Computed values

wurtzite AlN in P63mc, (10-10) surface, 5.4 Å film
functional: HSE06@PBE
electron affinity: 2.82 eV
experiment: AlN (wurtzite, P63mc): electron affinity = 1.9 eV (298 K)

(11-20) ScAlN₂ surface in No. 166, 7.6 Å slab
functional: GGA-PBE
electron affinity: 3.25 eV

wurtzite GaP in P63mc, (10-10) surface, 6.6 Å film
functional: HSE06@PBE
electron affinity: 3.55 eV
experiment: GaP (F-43m): electron affinity = 3.61 eV

(100) Cu₂GaBS₄ surface in No. 82, 5.1 Å slab
functional: PBE+D3(BJ)
electron affinity: 4.68 eV

(010) Zn₅S₄Se surface in No. 8, 5.7 Å slab
functional: GGA-PBE
electron affinity: 3.58 eV

(11-20) Zn₂SeTe surface in No. 156, 4.2 Å slab
functional: r2SCAN+D3(BJ)
electron affinity: 2.84 eV

CaF₂, film with its surfaces parallel to the (010) planes, ≈8 Å thick, F → H substitution at the outermost F sites
functional: GGA-PBE
electron affinity: 2.18 eV

(11-20) Mg₄SSe₃ surface in No. 187, 11.1 Å slab
functional: r²SCAN
electron affinity: 2.73 eV

SnPtSe₄ in No. 10, ultrathin sheet, 2 monolayers
functional: LDA
electron affinity: 4.93 eV

(10-11) CaAl2Si2-type BaCd₂As₂ surface, 10.4 Å slab
functional: r²SCAN
electron affinity: 3.91 eV

SiGe in P3m1, (11-20) surface, 6.0 Å film, hydrogen-capped
functional: LDA
electron affinity: 3.44 eV

CdI2-type MgI₂, ultrathin sheet, 3 monolayers
functional: LDA
electron affinity: 3.03 eV

HfSSe, ultrathin sheet
functional: GGA-PBEsol
electron affinity: 5.06 eV

(11-20) SnSiGe₂ surface in No. 156, 4.1 Å film with H-terminated surfaces
functional: LDA
electron affinity: 2.79 eV

MgZnO2 in P3m1, (11-20) surface, 6.5 Å film
functional: r²SCAN
electron affinity: 3.16 eV

stishovite (SiO₂), (110) face, 11.9 Å slab
functional: HSE06@PBE
electron affinity: 3.36 eV
experiment: SiO2 (amorphous): electron affinity = 0.9 eV (298 K)

(100) Pb₃Sn₂SeTe₄ surface in No. 107, 8.9 Å slab
functional: HSE06
electron affinity: 3.91 eV

Sc₃SbTe₆, ultrathin sheet
functional: GGA-PBEsol
electron affinity: 4.94 eV

WSSe in No. 164, ultrathin sheet, 2 monolayers
functional: optB88-vdW
electron affinity: 4.35 eV

RbAgHfTe3 in P21/m, (010) surface, 12.5 Å film
functional: LAK
electron affinity: 3.55 eV

(001) GeSnO₄ surface in No. 14, 10.3 Å slab
functional: revPBE
electron affinity: 5.90 eV

(001) tetragonal gamma-LiAlO₂ surface, 7.8 Å slab
functional: HSE06@PBE
electron affinity: 2.17 eV

ZnTe, film with its surfaces parallel to the (10-10) planes, ≈7 Å thick, Te → Se substitution at the outermost Te sites
functional: AM05
electron affinity: 3.79 eV

Ca2NH in P-3m1, (11-20) surface, 3.5 Å film
functional: HSE06
electron affinity: 1.15 eV

(010) LiSrSb surface in No. 62, 9.5 Å slab
functional: PBE0@PBE
electron affinity: 1.49 eV

(010) monoclinic HfO₂ surface, 5.2 Å slab
functional: GGA-PBE
electron affinity: 1.85 eV
experiment: HfO2 (phase not stated): electron affinity = 2.7 eV

CuPt-ordered GaInAs2 in R3m, (11-20) surface, 8.3 Å film
functional: HSE06
electron affinity: 3.62 eV

Zr3Se2S4 in P-1, sheet, 2 layers
functional: PBE+D3(BJ)
electron affinity: 5.33 eV

rock-salt NaCl in Fm-3m, (110) surface, 4.0 Å film
functional: LAK
electron affinity: 1.68 eV
experiment: NaCl (Fm-3m): electron affinity = 0.8 eV (published photoelectric threshold minus luminescence-excitation gap)

Si2N2O, (110) film, about 9 Å thick, with As for the outermost N
functional: GGA-PBE
electron affinity: 4.58 eV

(11-20) ZnSnN₂ surface in No. 160, 5.1 Å slab
functional: LDA
electron affinity: 5.19 eV

(0001) hexagonal Na₃Bi surface in No. 194, 9.6 Å slab
functional: HSE06
electron affinity: 2.54 eV